Computed values

PBE gives a free-standing 2D crystal of WMoS4 a VBM depth below vacuum of 5.81 eV.
GW (G0W0@PBE) predicts that orthorhombic germanium monoselenide (ε_biax = -2.4% in the (100) plane, all other strains zero) has a calculated min. direct gap of 0.744 eV. In the lab, unstrained GeSe (Pnma) shows a smallest direct gap of 1.15 eV (single crystal, room-temperature absorption).
r2SCAN predicts that ZrN in P63/mmc (+1.5% biaxial strain in the (0001) plane) has a mean density of states in a window of roughly ±0.2 eV centred on EF of 0.244 states/eV per atom.
PBEsol0 gives WMoO6 in P4mm (ε_biax = -1.5% in the (001) plane, all other strains zero) a calculated energy gap of 1.89 eV.
GFN1-xTB (tight binding) gives CuPt-ordered GaAlAs2 in R3m (+1.2% uniaxial strain along [0001]) a strain-induced change in total energy of 0.964 meV atom⁻¹ and a tension-positive uniaxial stress of 1.117 GPa.
r2SCAN+D3(BJ) gives HfSnS4 in P-3m1 (uniaxially strained by -1.6% along [11-20]) (remark: doubtful) an electron effective mass m* of 0.46 m_e.
PW91 predicts that a free-standing 2D crystal of Zr3Cl4F2 (uniaxial strain of +0.75% in the sheet plane, transverse to the shortest primitive vector) has an electron affinity (EA) of 2.91 eV.
GFN1-xTB (tight binding) predicts that SiC (silicon carbide) in R-3m (uniaxially strained by -0.8% along [11-20]) (remark: without LO-TO splitting) has a top zone-centre optical mode of 838 cm^-1. In the lab, unstrained SiC (3C (zinc blende), F-43m) shows a highest zone-centre phonon of 797.5 cm⁻¹ (292 K, FTIR reflectance).
SevenNet-0 (machine-learned potential) gives PdNiSn2 in P-3m1 (remark: without LO-TO splitting) a top zone-centre optical mode of 189 cm^-1.
PBE gives Ga2Al2AsP3 in Fmm2 (+1% uniaxial strain along [010]) a reciprocal of the direction-averaged inverse hole effective mass of 0.245 m_e, a strain-induced change in total energy of 0.802 meV atom⁻¹ and a tension-positive uniaxial stress of 1.188 GPa.
LDA gives a free-standing 2D crystal of Sn2GeSe6 (strained +6% along both in-plane axes) an electron effective mass m* of 0.32 m_e.
MACE-MPA-0 (machine-learned potential) gives SrTl in Pm-3m a cell volume per atom of 34.9 A^3/atom. In the lab, it shows a volume of 32.92 Å³/atom (diffraction).